compound & space group & system & experimental value & theory & remark & result \\
\hline
In₃Y₃RhCuZn & P6̄2c & - & - & MACE-MPA-0 (machine-learned potential) & - & shear modulus (Hill average) 33.76 GPa; Young's modulus (Hill average) 88.56 GPa; elastic constant C11 122.7 GPa; elastic constant C12 47.96 GPa; elastic constant C13 69.73 GPa; elastic constant C33 87.54 GPa \\
Y₂ScBiS₆ & C2/m & same cell size and shape as Y₂LuScS₆ & - & DFT (PBEsol) & - & computed smallest direct gap 0.448 eV \\
GeSb4STe6 & P-3m1 & - & - & r2SCAN+rVV10 & - & computed smallest direct gap 0.343 eV \\
Sr₄Au₆AlGa & Fmm2 & - & - & r2SCAN+SOC & - & density of states within about 0.4 eV of the Fermi level 0.505 states/eV per atom \\
ZrCu2Sn & P63/mmc & - & - & SCAN & doubtful: it includes the strain energy of another functional's geometry & formation energy -0.4 eV/atom \\
LiH & Fm3̄m & - & shear modulus = 35.9 GPa (polycrystal, 298 K, 6Li isotope, ultrasound), Young's modulus = 76 GPa (polycrystal, 298 K, 7Li isotope, ultrasound), C11 = 63.6 GPa (single crystal, ultrasonic sound velocity), C12 = 15 GPa (single crystal, 298 K, natural Li isotopes, adiabatic), C44 = 46.37 GPa (B1, single crystal, 298 K) & r2SCAN meta-GGA & - & shear modulus (Hill average) 42.75 GPa; Young's modulus (Hill average) 91.40 GPa; elastic constant C11 80.25 GPa; elastic constant C12 12.90 GPa; elastic constant C44 50.15 GPa \\
RhNi₄ & I4/mmm & +2% (001) biaxial strain, out-of-plane dimension fixed & - & PBEsol+DMFT & - & largest lasting moment of a d shell in the paramagnet 0.369 μB; largest instantaneous moment of a d shell 1.270 μB; mass enhancement of the quasiparticles 2.166 \\
NaBrF₆ & R3̄m & - & - & PBEsol+D3(BJ) & - & volume 15 Å³/atom \\
Pt₄CoNi & P4/nmm & - & - & HSE06 hybrid DFT & - & computed band gap 0.0 eV \\
SnClF3 & Cmcm & at 4 GPa & - & MACE-MPA-0+D3(BJ) (machine-learned potential) & - & lowest optical phonon at the zone centre (negative if imaginary) 25.01 cm⁻¹ \\
Cu₂SiSe₃ & Cc & (100) biaxial strain, ε = +3% & - & LC-ωPBE & - & computed band gap 5.8 eV \\
PtAgRu6 & P2/m & on the lattice of CoAgRu6 & - & WC & - & computed band gap 0.0 eV \\
WCo₄Al₃ & I4/mmm & - & - & SevenNet-l3i5 (machine-learned potential) & - & bulk modulus 201 GPa \\
Cs₂InBiI₆ & R3̄ & - & - & HSE06 hybrid DFT & - & computed smallest direct gap 1.335 eV \\
LaRu₂Si & Cmcm & - & - & DFT (PBEsol) & - & volume 19 Å³/atom \\
C₆H₄Br₂O₂Se & Pc & - & - & rVV10 & doubtful & hole mass (harmonic mean over directions) 4.398 m_e \\
Ti₂Si₅C₅Sn₂ & R3m & - & - & DFT (PBEsol) & - & volume 14 Å³/atom \\
CsSrCO₃F & P6̄m2 & - & - & HSE06 hybrid DFT & - & computed smallest direct gap 6.003 eV \\
Ni₂Al₃ & I4/mmm & - & - & WC & - & volume 13 Å³/atom \\
RbTlAg₂Te₂ & P3̄m1 & - & - & PET-MAD-S 1.6 (machine-learned potential) & - & formation energy -0.5 eV/atom \\
HfSiO₄ & F4̄3m & - & HfSiO4 (amorphous): band gap = 6.0 eV & evGW0@r2SCAN & - & computed band gap 7.4 eV \\
Ba₂VO₃H & Immm & - & - & Hartree-Fock & - & net magnetic moment 0.0 μB/atom \\
ZnWN₂ & P6₃/mmc & - & - & HSE06 hybrid DFT & - & mean electron effective mass 0.44 m_e \\
LaBaO₂Br & I4mm & - & - & SevenNet-l3i5+D3(BJ) (machine-learned potential) & - & lowest optical phonon at the zone centre (negative if imaginary) 44.22 cm⁻¹ \\
GeH3Cl & Cmc21 & at 2 GPa & - & r2SCAN+D3(BJ)-ATM & - & mean electron effective mass 0.51 m_e \\
C₁₀H₁₁NTe & P1̄ & under an applied pressure of 4 GPa & - & r2SCAN+D3(BJ) & doubtful & mean electron effective mass 2.33 m_e \\
Pt₂Cu₃ & R3̄m & - & - & rVV10 & - & formation energy 0.0 eV/atom \\
Sc₃TiSn₂N₂ & P3m1 & (0001) biaxial strain, ε = -0.8% & - & HSE06 hybrid DFT & - & computed band gap 0.0 eV \\
Pt₂CoPdNi₄Si₄ & Amm2 & - & - & PET-OMat-S (machine-learned potential) & - & formation energy -0.6 eV/atom \\
Ru₃Ni₂Al₅ & P2/m & (001) biaxial strain, ε = +0.75% & - & DFT (PBEsol) & - & density of states within about 0.2 eV of the Fermi level 0.245 states/eV per atom; energy relative to the unstrained cell 1.517 meV/atom; mean in-plane stress, positive in tension 2.677 GPa \\
Pb₃SnMgTe₅ & R3m & uniaxial [112̄0] strain of -1% & - & vdW-DF2 & - & hole mass (harmonic mean over directions) 0.138 m_e \\
MnCu₂Pt₂Pd₄ & Imm2 & - & - & PET-OMat-S (machine-learned potential) & - & shear modulus (Hill average) 57.26 GPa; Young's modulus (Hill average) 151.2 GPa; Poisson's ratio (Hill average) 0.320; longitudinal speed of sound in a polycrystal 4.129 km/s; transverse speed of sound in a polycrystal 2.125 km/s; elastic Debye temperature 290.4 K \\